Within PBEsol, Ti4InGeN2 (space group P-6m2, no. 187) is found to have a volume of 13 Å³ per atom.
Within PET-MAD-S 1.6 (machine-learned potential), SrRu2O6 (space group P-31m, no. 162) is found to have a volume of 14 Å³ per atom.
Within PBEsol, Sc4Tl3InSe8 (space group R-3m, no. 166) is found to have a volume of 25 Å³ per atom.
Within MACE-MPA-0 (machine-learned potential), InAl5P2BiAs3 (space group P1, no. 1) is found to have a volume of 25 Å³ per atom.
Within GFN1-xTB (tight binding), Pb6STe2Se3 (space group C2/m, no. 12) is found to have a volume of 27 Å³ per atom.
Within r2SCAN, TlCO2H (space group Pnna, no. 52) is found to have a volume of 16 Å³ per atom.
Within r2SCAN+rVV10, LiTaNb2O8 (space group P-1) is found to have a volume of 11 Å³ per atom.
Within PBEsol, Ta3Co2Cu (space group P4/mmm, no. 123) is found to have a volume of 14 Å³ per atom.
TiV2Mn (space group Immm, no. 71) was studied in r2SCAN, where its volume equals 13 Å³ per atom.
SrSbO2Cl (space group P21/m, no. 11) was studied in MACE-MPA-0 (machine-learned potential), where its volume equals 22 Å³ per atom.
Cr3Si-type Ta3Pt was studied in BEEF-vdW, where its volume equals 18 Å³ per atom.
Within PBEsol, ordered Rb0.25K0.75InSbH (space group R3m, no. 160) is found to have a volume of 28 Å³ per atom.
MnRe3Au4Ga8 (space group Fmm2) was studied in MACE-MPA-0 (machine-learned potential), where its volume equals 16 Å³ per atom.
Within PBEsol, Ag4SiCO6 (space group Pm) is found to have a volume of 12 Å³ per atom.
Within r2SCAN+D3(BJ), NbSn2Te2S2Se2 (space group Cm) is found to have a volume of 27 Å³ per atom.
Within PET-OMat-S (machine-learned potential), BaNiF4 (space group Cmc21) is found to have a volume of 15 Å³ per atom. In the lab, it shows a volume of 14.59 Å³/atom (296 K, diffraction).
hexagonal YGaO3 (space group P63cm) was studied in r2SCAN, where its volume equals 12 Å³ per atom.
BiSb3O2S4 (space group Cm) was studied in PBEsol, where its volume equals 21 Å³ per atom.
Ni8Au3 (space group C2/m) was studied in EAM (force field), where its volume equals 13 Å³ per atom.
Within PET-OMAD-S (machine-learned potential), Ag2Al3 (space group C2/m, no. 12) is found to have a volume of 16 Å³ per atom.
zirconium tetrafluoride (space group Ccce, no. 68) was studied in HSE06+D3, where its volume equals 12 Å³ per atom. Experimentally, ZrF4 (P42/m) has a volume of 12.04 Å³/atom (293 K, diffraction).
Within BEEF-vdW, RbKAg2Cl6 (space group P-1) is found to have a volume of 32 Å³ per atom.
Within PET-OMat-S (machine-learned potential), V4MoIr5 (space group P4/mmm, no. 123) is found to have a volume of 14 Å³ per atom.
Sr2Li2CuAgO4 (space group C2, no. 5) was studied in HSE06, where its volume equals 15 Å³ per atom.